Simulation summary

ScCu₃In₂O₆ (#12), +1.5% uniaxial strain along [010]
functional: DFT (PBEsol)
atomic volume: 13.5 Å^3/atom

rock-salt TiN (#225)
functional: SCAN
atomic volume: 9.5 Å^3/atom
experimental value: volume 9.51 Å³/atom (diffraction)

CrWN2 (P-3m1), +2% uniaxial strain along [0001]
functional: DFT (PBE)
remark: doubtful
atomic volume: 9.3 Å^3/atom

Mg₂Br₃I (#156), at 1 GPa
functional: PBE+D3(BJ)
atomic volume: 26.8 Å^3/atom

WS₃ (#113), at 1 GPa
functional: PBE+D3(BJ)
atomic volume: 27.7 Å^3/atom

bcc Ag
functional: DFT (PBEsol)
atomic volume: 16.7 Å^3/atom
experimental value: Ag (Fm-3m): volume 17.06 Å³/atom (diffraction)

Sc2InN3 (C2/m)
functional: DFT-LDA
atomic volume: 11.3 Å^3/atom

SrTi2HfO6 (R32)
functional: DFT (PBE)
atomic volume: 11.9 Å^3/atom

Pb₂CaI₆ (#156)
functional: rev-vdW-DF2
atomic volume: 42.0 Å^3/atom

SnTiMoS6 (Cm)
functional: DFT-LDA
atomic volume: 18.3 Å^3/atom

Sr₂HfSnO₆ (#12), at 1.5 GPa
functional: DFT (PBE)
atomic volume: 13.7 Å^3/atom

HgZnS₂ (#160), +2% biaxial strain in the (0001) plane
functional: PBE+D3(BJ)
atomic volume: 23.0 Å^3/atom

TaWN₂ (#187)
functional: PET-OMat-S (machine-learned potential)
atomic volume: 10.7 Å^3/atom

Cd₃SSe₂ (#119)
functional: Stillinger-Weber (force field)
atomic volume: 26.7 Å^3/atom

rock-salt LuN
functional: r2SCAN meta-GGA
atomic volume: 13.4 Å^3/atom
experimental value: volume 13.53 Å³/atom (diffraction)

W₂Mo₂GeSi₇ (#99), +1.2% biaxial strain in the (001) plane
functional: r2SCAN meta-GGA
atomic volume: 13.9 Å^3/atom